Simulation summary

## cubic LiScNiSi in F-43m, no. 216
mBEEF results
atomic volume: 13.1 A^3/atom

## AlAs3BIn in P3m1
MACE-MPA-0 (machine-learned potential) results
atomic volume: 22.3 A^3/atom

## monoclinic NbCu in P2/m, no. 10
AM05 results
atomic volume: 14.6 A^3/atom

## monoclinic TaVMo$_{2}$ in C2/m, no. 12
DFT (PBEsol) results
atomic volume: 15.3 A^3/atom

## orthorhombic ordered YIn$_{1.5}$Al$_{1.5}$ in Pmmm, no. 47
HSE06 hybrid DFT results
atomic volume: 21.8 A^3/atom

## tetragonal ordered Ba$_{0.25}$Ca$_{0.75}$O in P4/mmm, no. 123
r2SCAN meta-GGA results
atomic volume: 16.0 A^3/atom

## MoAu6Zn in P4/mmm
r²SCAN+rVV10 results
atomic volume: 17.0 A^3/atom

## monoclinic HgGa$_{2}$PbBr$_{4}$ in C2/m, no. 12
HISS+SOC results
atomic volume: 31.9 A^3/atom

## monoclinic Ag$_{2}$Ga$_{2}$GeO$_{6}$ in C2/m, no. 12
DFT-LDA results
atomic volume: 12.3 A^3/atom

## Mg4Al in Immm
DFT (PBEsol) results
atomic volume: 21.1 A^3/atom

## tetragonal ZnSnSb$_{2}$ in I-42d, no. 122, +1.5% biaxial strain in the (110) plane
HISS results
atomic volume: 31.8 A^3/atom

## trigonal ordered Cd$_{0.375}$Hg$_{0.25}$Zn$_{0.375}$S in P3m1, no. 156
PET-MAD-S 1.6+D3(BJ) (machine-learned potential) results
atomic volume: 22.9 A^3/atom

## tetragonal LaZrPb in P4/nmm, no. 129
GAM results
atomic volume: 31.1 A^3/atom

## normal spinel MgAl$_{2}$O$_{4}$, -1.2% uniaxial strain along [111]
r²SCAN+D3(BJ) results
atomic volume: 9.3 A^3/atom
lab value: unstrained MgAl2O4 (Fd-3m): volume = 9.87 Å³/atom (diffraction)

## tetragonal Rb$_{2}$CrH$_{5}$ in P4/mmm, no. 123
HSE06 hybrid DFT results
remark: not the ground state
atomic volume: 18.2 A^3/atom

## hexagonal Mn$_{2}$N in P6$_{3}$/mmc, no. 194, +1.2% biaxial strain in the (0001) plane
MACE-MPA-0 (machine-learned potential) results
atomic volume: 9.5 A^3/atom

## Mg3Nb2O8 in C2/m
DFT (PBEsol) results
atomic volume: 11.8 A^3/atom

## monoclinic VRh in P2/m, no. 10, -1% biaxial strain in the (001) plane
PET-OMat-S (machine-learned potential) results
atomic volume: 13.5 A^3/atom
lab value: unstrained VRh (P4/mmm): volume = 13.58 Å³/atom (diffraction)

## spinel Ge$_{2}$SiN$_{4}$
DFT (PBEsol) results
atomic volume: 9.4 A^3/atom

## tetragonal HfAuCu in P4/nmm, no. 129
r2SCAN meta-GGA results
atomic volume: 16.8 A^3/atom

## InGaSSe in R3m
vdW-DF3-opt1 results
atomic volume: 24.9 A^3/atom

## SrSn3Se4 in Cmmm
r2SCAN meta-GGA results
atomic volume: 28.4 A^3/atom

## rhombohedral LiRhTe$_{2}$ in R-3m, no. 166
HSE06 hybrid DFT results
atomic volume: 22.8 A^3/atom

## RbAlAsH in P3m1
DFT (PBEsol) results
atomic volume: 22.5 A^3/atom